Formula	Space group	Case	Theory	Remark	Result	expt.
CsRb2TcO4	I-42m	-	HSE06	doubtful: the cells may be in different spin or electronic states, so their differences needn't come from the stated change	calculated smallest valence-to-conduction band gap at the same k-point 2.365 eV	-
CuBC4N4	P-43m	-	RS-DDH	-	calculated smallest valence-to-conduction band gap at the same k-point 6.231 eV	-
Sn3N4	Pnma	-	r2SCAN	-	minimum optical phonon frequency ω_min at the Γ point (imaginary modes negative) -75.89 cm^-1	-
Ti5Ni3Pd3Al	Imm2	external pressure of 12 GPa	PET-OMat-S (machine-learned potential)	-	V/N 13.4 Å^3/atom	-
chalcopyrite CuGaTe2	-	+1.5% uniaxial strain parallel to [100]	TASK	-	direction-averaged hole mass m_h (harmonic mean) 0.224 m₀	CuGaTe2 (I-42d): hole mass = 0.65 m_e (powder, doped, 300 K, density-of-states mass from measured Seebeck and Hall data)
SrAu2Ga2	P4/nmm	-	revTPSS	-	electronic density of states near the Fermi level (within about 0.2 eV) 0.431 states/eV per atom	-
Hf2Zr2CrN5	Immm	ferromagnetic order	PBEsol	-	bulk modulus B_0 263 GPa	-
Fe2CrMn	Fm-3m	-	r2SCAN	doubtful	stiffness matrix element C12 85.57 GPa; stiffness matrix element C44 56.93 GPa; largest single-site spin moment (m_max) 2.976 μB; Poisson's ratio ν_H in the Hill approximation 0.342; polycrystalline longitudinal sound velocity 4.361 km s⁻¹; polycrystalline transverse sound velocity 2.136 km s⁻¹	-
ordered Ba0.5Sr0.5MgZnN2	Amm2	-	r2SCAN	-	formation energy -0.32 eV atom⁻¹	-
Cs4RbCuSb2	R-3m	+2% uniaxial strain parallel to [1-100]	HSE06	-	calculated band gap 1.15 eV	-
C6H2B2Cl2O4	P-1	external pressure of 1 GPa	DD-RSH-CAM	-	calculated band gap 5.99 eV	-
ordered AgGaS0.5Te1.5	Pm	P1 site ordering, fraction of unlike pairs = 50%	r2SCAN	-	formation energy -0.28 eV atom⁻¹	-